DFT results

1. Ti8Fe6IrPt (I4/mmm): DFT (r2SCAN) cell parameter a 4.152 Å, lattice parameter c 24.72 Å, ρ 8.613 g cm⁻³, average nearest-neighbor distance 2.558 Å, shortest Fe nearest-neighbour distance 2.529 Å, longest center-to-vertex distance in the Fe coordination polyhedron 2.569 Å
2. Ti2TaCu3 (Cmmm): DFT (r2SCAN) calculated Eg 0.00 eV
3. SrCaWO5 (P1): LMBJ calculated direct gap Eg,dir 4.869 eV
4. TlCaSbCl6 (P312), on the lattice of CsCaSbCl6: B3PW91 calculated Eg 4.51 eV
5. LiTiIrSi (F-43m): TPSS volume 13.2 A^3/atom
6. Fe6ZnGe (P4/mmm): hybrid DFT (HSE06) (remark: doubtful: it relaxed to a cell whose proportions differ from the given one's by over 8%) magnetization M 2.17 μB/atom
7. Mg2PN3 (Cmc21): N12 calculated Eg 4.03 eV [expt.: optical gap = 5.0 eV (at an unstated temperature, by diffuse reflectance spectroscopy)]
8. FeRh3Ni3 (I4mm), on the lattice of FeCo3Ni3: DFT (r2SCAN) magnetization M 0.88 μB/atom